Simulation summary

Ni₅Zn₄Ga intermetallic in P4/m, -3.6% [001] uniaxial strain by PET-OMat-S (machine-learned potential) -> volume 12 Å³ per atom
tellurium in Pm-3m, under biaxial strain of -3.6% in the (001) plane by GGA-PBE -> volume 32 Å³ per atom [experiment: unstrained Te (P3121): volume = 33.99 Å³/atom (diffraction)]
ordered Ga₀.₅Al₁.₅O₃ in R-3, R-3 chemical order, 50% hetero-pairs by GGA-PBE -> energy relative to the R3 order 3.397 meV/atom
tin(II) oxide in Cmce by DFT-LDA (remark: doubtful: it includes the strain energy of another functional's geometry) -> energy of formation -1.4 eV per atom [experiment: SnO (P4/nmm): formation enthalpy = -68.4 kcal/mol (single crystal, 298 K)]